[r²SCAN+U] lithium vanadyl arsenate (LiVO(AsO4)) (space group P2_1/m, monoclinic): cell volume per atom = 12 Å^3/atom; vs observed: LiVO(AsO4) (Pnma): volume = 11.39 Å³/atom (diffraction)
[DFT (r2SCAN)] Hf2InB (space group P63/mmc): crystal elongation from the Wulff construction = 1, flatness of the equilibrium crystal shape = 1.03, percentage area of the main crystallographic form in the equilibrium habit = 40 %, Wulff-shape surface energy Σγ_hkl A_hkl/ΣA_hkl = 1.76 J/m2, ΔEf (5 nm particle) = -0.244 eV atom⁻¹, ECS sphericity = 0.93
[r²SCAN+rVV10] Bi3SbTe2 (space group P-3m1, trigonal): net magnetic moment μ = 0.0 Bohr magnetons per atom
[r²SCAN+rVV10] YbMg2Bi2 (space group P-3m1): formation enthalpy = -0.6 eV atom⁻¹
[r²SCAN+U] BiFe7O32P8 (space group P1, triclinic), (001) face: surface energy σ = 0.6 J/m2
[hybrid DFT (HSE06)] rock-salt lead(II) selenide: calculated electronic band gap = 0.7 eV; vs observed: band gap = 0.27 eV (cubic, 300 K)
[DFT (LDA)] L12 scandium trialuminide, (110) face: WF = 4.1 eV
[r²SCAN+U] La8Cu7VO24 (space group Pm-3m): density ρ = 7.18 g cm⁻³, signed distance to the hull of all other phases (positive above) = 70 meV atom⁻¹, density of states at the Fermi level = 0.09 per eV per atom
[DFT (r2SCAN)] B11 AgZr (space group P4/nmm, tetragonal), (001) face: DFT-r2SCAN H2O adsorption energy = -0.30 eV, DFT-r2SCAN NH3 adsorption energy = -0.44 eV, E_ads(H2O) − E_ads(NH3) (r2SCAN) = 0.14 eV
[DFT (r2SCAN)] Al2CoSi2 (space group C2/m, monoclinic), (001) face, spin polarization neglected: surface energy σ = 0.8 J/m2
[DFT (r2SCAN)] NaNb3O6 (space group Immm, orthorhombic): net magnetic moment μ = 0.0 Bohr magnetons per atom
[DFT (r2SCAN)] Cu3Ga8Pd (space group Pm-3m, cubic), N interstitial: binding energy Eb of one inserted N atom = -1.51 eV, relaxation volume of one N interstitial = 12.0 Å3, net cell magnetic moment change ΔM for one added N atom = 0.00 Bohr magnetons
[an optimally tuned hybrid with spin-orbit coupling] CsLiTe2Zn (space group I-4m2, tetragonal): calculated electronic band gap = 2.8 eV
[r²SCAN+rVV10] F48MoSe7 (space group R-3, rhombohedral), (01-15) face: surface energy σ = 0.1 J/m2
[hybrid DFT (HSE06)] FKO4SSn (space group P-1, triclinic): calculated minimum direct energy gap = 5.10 eV, calculated band-gap energy (incl. SOC) = 5.07 eV, density ρ = 3.23 g cm⁻³, signed distance to the hull of all other phases (positive above) = 20 meV atom⁻¹
[DFT (PBEsol)] CdPdZr4 (space group P4/mmm, tetragonal): net magnetic moment μ = 0.0 Bohr magnetons per atom